| Compound | Space group | System | Method | Volume [Å³/atom] | expt. |
|---|---|---|---|---|---|
| Cd$_{3}$HgTe$_{4}$ | P-43m | - | PBEsol | 34.3 | - |
| cubic lithium antimonide | - | - | revPBE+D3(BJ)+SOC | 15.3 | volume 17.64 Å³/atom (diffraction) |
| MoTiN$_{2}$ | R3m | - | LDA | 11.6 | - |
| SiGe | P-6m2 | -1.2% biaxial strain in the (10-10) plane | r2SCAN | 20.9 | - |